Simulation summary

Task: estimate the DFT-PBEsol result for KLaRu2O6 [P4/mmm].
Answer: average volume per atom 12 Å³/atom

Q: What does PET-MAD-S 1.6+D3(BJ) (machine-learned potential) give for Ge2TeS3 [C2]?
A: The incompressibility is 24 GPa.

Task: estimate the DFT-PBEsol result for FeNiB2 [Pmc21].
Answer: average volume per atom 8 Å³/atom

Task: estimate the PBE+D3(BJ) result for a sheet of InGaSSe (two layers, turned 180°, Se over a hollow).
Answer: ionization energy 5.8 eV

Q: What does DFT-PBEsol give for Cs2WBr3Cl3 [R3m] (1 + 1 superlattice)?
A: The average volume per atom is 31 Å³/atom.

Task: estimate the SCAN result for Zn4Se2TeS [Pm] ((1,1) superlattice).
Answer: conduction-band effective mass 0.15 m_e

Q: What does DFT (LDA) give for a sheet of Ga2TeSe (parallel-stacked bilayer, Te on top of Se)?
A: The calculated VBM–CBM gap is 0.8 eV.

Q: What does DFT-PBE give for Sc2TaNbO8 [Cmmm] ((1,1) superlattice)?
A: The formation energy is -3.1 eV per atom.

Task: estimate the DFT-HSE06 result for Cd2ZnHgS2Se2 [Pm] ((2,2) superlattice).
Answer: calculated VBM–CBM gap 1.1 eV

Q: What does WC give for FeB-type zirconium monosilicide (remark: doubtful: the average over energy may be far from the value at the Fermi level itself, and can even change the other way)?
A: The DOS near E_F (about ±0.4 eV) is 0.312 states/eV per atom.

Task: estimate the DFT (LDA) result for a sheet of platinic oxide (PtO2) (bilayer, 180° twist, O above subsurface O).
Answer: bilayer binding energy 0.211 J/m2

Task: estimate the DFT-PBE result for Ga2ScAlAs4 [Pm] ((1,1) superlattice).
Answer: mean Al–neighbor distance (4 nearest neighbors) 2.501 Å and mean Sc–neighbor distance (4 nearest neighbors) 2.607 Å

Task: estimate the DFT-r2SCAN result for InAl3As2P2 [Pmm2] (2 + 2 superlattice).
Answer: mean P–neighbor distance (4 nearest neighbors) 2.431 Å

Task: estimate the PET-OMAD-S+D3(BJ) (machine-learned potential) result for a sheet of Sb2SSeTe.
Answer: formation energy -0.1 eV per atom

Task: estimate the DFT (LDA) result for a sheet of CdI2 (two layers, parallel, I over I).
Answer: E_vac − E_CBM 4.0 eV

Q: What does DFT-PBEsol give for PdNiGeSi [Pm]?
A: The average volume per atom is 14 Å³/atom.

Q: What does DFT-PBE give for InGaO3 II?
A: The calculated VBM–CBM gap is 1.1 eV.
In experiments on InGaO3 (β-Ga2O3 type, C2/m), the band gap is 3.3 eV (approximate).

Q: What does PET-OMAD-S (machine-learned potential) give for ScVSiGe [P21] ((2,2) superlattice)?
A: The average volume per atom is 16 Å³/atom.

Q: What does revPBE give for tetragonal barium metatitanate [P4mm]?
A: The average volume per atom is 14 Å³/atom.
In experiments on it, the volume is 12.81 Å³/atom (298 K, diffraction).

Q: What does SCAN give for Pb2Sn2S2TeSe [Pmm2] ((1,1) superlattice) (remark: doubtful: it includes the strain energy of another functional's geometry)?
A: The formation energy is -0.4 eV per atom.

Q: What does DFT-PBEsol give for In2PAs [P-4m2]?
A: The lattice parameter a is 4.231 Å, the c lattice constant is 5.979 Å, the density is 5.206 g/cm^3, the average nearest-neighbor distance is 2.576 Å and the mean As–neighbor distance (4 nearest neighbors) is 2.619 Å.

Q: What does PET-OMAD-S (machine-learned potential) give for NbSiC2 [P63mc]?
A: The formation energy is 0.1 eV per atom.

Task: estimate the DFT-r2SCAN result for Zn6SSe5 [Cm].
Answer: calculated VBM–CBM gap 2.0 eV

Task: estimate the rev-vdW-DF2 result for a sheet of molybdenum(IV) telluride (MoTe2) (double layer, interlayer rotation 180°, Te–Te eclipsed across the interface).
Answer: bilayer binding energy 0.213 J/m2